Calculated properties

| crystal | space group | case | functional | result | measured |
|---|---|---|---|---|---|
| SnZr2 | Cmmm, no. 65 | - | AM05 | density of states N(E) averaged over approximately EF ± 0.2 eV 0.795 states/eV per atom | - |
| RuWVC | P-6m2, no. 187 | - | OFR2 | E_form -0.2 eV atom⁻¹ | - |
| MoLi2NaF6 | R-3, no. 148 | +3% axial strain in the [0001] direction | LC-ωPBE | softest optical mode frequency at q = 0 (negative if unstable) 104.0 cm-1 | - |
| NiSi | I41/amd | - | PBEsol | density of states N(E) averaged over approximately EF ± 0.2 eV 0.564 states/eV per atom; average vF 4.293 10⁵ m/s; isotropically averaged Drude plasma energy 5.802 eV; intraband plasma frequency ωp (E ∥ ab) 6.231 eV; c-axis Drude plasma frequency 4.831 eV; orientation-averaged ρλ product 8.082 10⁻¹⁶ Ω m² | NiSi (Pnma): plasma energy 3.8 eV (Drude fit to optical constants) |
| InGa3P3Sb | P3m1 | at 3 GPa | HSE06 | mean atomic volume 23 A^3/atom | - |
| Zn4Rh2La | I4/mmm, no. 139 | - | PBEsol | density of states N(E) averaged over approximately EF ± 0.2 eV 0.539 states/eV per atom; Hill-averaged shear modulus GH 43.29 GPa; aggregate Young's modulus Y (VRH) 116.9 GPa; elastic stiffness constant C11 192.2 GPa; elastic stiffness constant C12 124.9 GPa; elastic stiffness constant C13 72.76 GPa | - |
| ordered Ca2AsCl0.5I0.5 | R-3m, no. 166 | - | PBEsol | E_form -1.6 eV atom⁻¹ | - |
| TiSiC2 | P63mc | at 5 GPa | PBEsol | softest optical mode frequency at q = 0 (negative if unstable) 102.4 cm-1; average lattice thermal conductivity at 300 K 69.30 W m⁻¹ K⁻¹; κ_lat ⊥ c at 300 K 83.29 W m⁻¹ K⁻¹; lattice thermal conductivity parallel to c (300 K) 41.31 W m⁻¹ K⁻¹; mean κ_lat of the monoisotopic crystal at T = 300 K 73.36 W m⁻¹ K⁻¹ | - |